At the PBEsol level, alpha-silicon nitride (-1.5% axial strain along [11-20] at fixed cross-section) shows a computed VBM–CBM gap of 4.61 eV. Measurements on unstrained Si3N4 (P31c) find an optical gap of 5.6 eV (powder, diffuse reflectance edge).
At the r2SCAN+SOC level, Br6 Cs2 In1 Y1 [Fm-3m, no. 225] shows a computed VBM–CBM gap of 3.13 eV.
According to rev-vdW-DF2, In8 S1 Se6 W1 [P3m1, no. 156] has a computed VBM–CBM gap of 0.00 eV.
According to HSE06@PBE, Bi2 Ge1 Sb2 Te7 [P3m1, no. 156] (+2.25% [1-100]/[0001] shear strain) (remark: doubtful: the step to a band edge, which was taken from another method's bands, may not hold here) has a computed VBM–CBM gap of 0.45 eV.
According to PBE+D3(BJ), SbB7N8 [Cm] has a computed VBM–CBM gap of 0.00 eV.
According to HSE06@PBE, Al1 Ga1 In2 N4 [Cm, no. 8] (-0.75% uniaxial strain parallel to [100]) has a computed VBM–CBM gap of 1.64 eV.
At the WC level, Ge1 Hf1 O8 Zr2 [Cm, no. 8] shows a computed VBM–CBM gap of 3.49 eV.
According to r²SCAN, Al4P2AsSb [Pmm2] (-1% uniaxial strain along [010]) has a computed VBM–CBM gap of 0.80 eV.